Simulation summary

r²SCAN+rVV10 predicts that the band of the bend of GeH bonded to Ge and two Si (4 modes per cell) at the reacting site before the step H* + H* → H2(g) (at two bonded surface atoms (Ge-H and Ge-H)) on H/Si(110) (slab model with a cell area of 1.3 nm²) has a min. harmonic freq. in the band of 571 cm^-1 and a max. harmonic freq. in the band of 584 cm^-1.
HSE06 on r²SCAN geometries gives an In atom (bonded to 5 O; 3.81 Å from the defect) at interstitial H (charge -1; as H on metal; nearest metals Ga at 1.6 Å, In at 2.0 Å, Ga at 2.9 Å, Ga at 3.1 Å and Ga at 3.1 Å) in amorphous InGaZnO4 of low density (5.24 g/cm³) (remark: such values missed their lab check, which had only other elements; a learned potential made the glass; usually not the lowest form at this charge; the sign means little, as η is near 1) a ¹¹⁵In quadrupolar coupling constant C_Q of 201 MHz.
PBEsol gives Li on Al's site in B2 NiAl (space group Pm-3m) (remark: not checked against measurements) an Ω_rel of -1.7 Å³, a strain derivative of the formation energy under tensile biaxial strain in the (001) plane of 13 meV/% and a strain derivative of the defect formation energy under uniaxial tension along [100] of 4 meV/%.
r2SCAN gives tetragonal TiPt8 (space group I4/mmm, tetragonal) a lattice constant a of 8.355 Å and a unit-cell parameter c of 3.909 Å. As measured, it has a = 8.312, c = 3.897 Å (diffraction).